PET-OMat-S (machine-learned potential) gives Co$_{2}$GaHf (P4/mmm) a volume of 13.7 A^3/atom.
PET-OMAD-S (machine-learned potential) gives CaCdNb$_{4}$O$_{12}$ (C2/m) (uniaxial strain ∥ [010]: -1%) a volume of 12.8 A^3/atom.
PET-OMAD-S (machine-learned potential) gives TiPt3Li2 (Cmmm) a volume of 13.6 A^3/atom.
PET-OMat-S+D3(BJ) (machine-learned potential) gives C$_{6}$H$_{6}$N$_{2}$O$_{2}$Te (P-1) (at 1.5 gigapascals) a volume of 10.2 A^3/atom.
HSE06+D3 predicts that In3GaSe3S (Cm) (+2% biaxial strain in the (100) plane) has a volume of 28.8 A^3/atom.
hybrid DFT (HSE06) gives Ni$_{7}$PtSn$_{8}$ (P-3m1) a volume of 17.3 A^3/atom.
DFT (PBEsol) predicts that Pb4SnS5 (R-3m) has a volume of 25.3 A^3/atom.
DFT (r2SCAN) predicts that As$_{6}$Ga$_{6}$InSb (R3m) has a volume of 24.4 A^3/atom.
r2SCAN+rVV10 gives C$_{26}$H$_{8}$Br$_{2}$F$_{14}$N$_{2}$O$_{4}$ (P-1) a volume of 11.0 A^3/atom. As measured, C26H8Br2F14N2O4 (P-1) has a volume of 11.57 Å³/atom (100 K, diffraction).
GFN1-xTB (tight binding) predicts that Al$_{2}$B$_{6}$N$_{5}$P$_{3}$ (P3m1) has a volume of 9.7 A^3/atom.
rVV10 gives C$_{20}$H$_{12}$Cl$_{2}$N$_{4}$O$_{4}$ (Cc) a volume of 10.5 A^3/atom.
r2SCAN+D3(BJ) predicts that C$_{10}$H$_{34}$N$_{4}$Na$_{2}$O$_{22}$P$_{4}$ (P-1) has a volume of 8.7 A^3/atom. In the lab, it shows a volume of 8.98 Å³/atom (193 K, diffraction).
PBEsol+D3(BJ) gives XeF4 (I4/m) (at 8 GPa) a volume of 12.3 A^3/atom.
DFT (r2SCAN) gives orthorhombic lanthanum cuprate (ε$_{biax}$ = +3% in the (001) plane) a volume of 13.9 A^3/atom. In experiments on unstrained La2CuO4 (Cmce), the volume is 13.63 Å³/atom (diffraction).
OFR2 gives Au$_{6}$GaPd (I4/mmm) a volume of 16.6 A^3/atom.
DFT (PBEsol) gives C$_{4}$Hf$_{5}$O (R-3m) (uniaxial strain ∥ [11-20]: -3%) a volume of 12.0 A^3/atom.
PET-MAD-S 1.6+D3(BJ) (machine-learned potential) predicts that ordered Ge$_{6.5}$Si$_{0.5}$C (Cm) (uniaxial strain ∥ [001]: -3%) has a volume of 19.0 A^3/atom.
DFT (PBEsol) gives NiGe$_{2}$ (nickel digermanide) (Cmce) (ε$_{biax}$ = -2% in the (010) plane) a volume of 14.3 A^3/atom.
DFT (PBEsol) predicts that Cr$_{6}$Fe$_{7}$ (R-3m) (ε$_{biax}$ = -1% in the (0001) plane) has a volume of 10.6 A^3/atom.
DFT (PBEsol) predicts that O$_{6}$PdTa$_{2}$ (P4$_{2}$/mnm) has a volume of 11.9 A^3/atom.
rVV10 gives C5FeSe5 (C2/c) a volume of 24.3 A^3/atom.
rVV10 predicts that CSe$_{2}$ (carbon diselenide) (Pa-3) has a volume of 28.9 A^3/atom.
HISS predicts that S$_{2}$ScTl (R-3m) has a volume of 23.2 A^3/atom.
PET-OMAD-S (machine-learned potential) predicts that Sc5Sb4Se (I4/m) has a volume of 23.5 A^3/atom.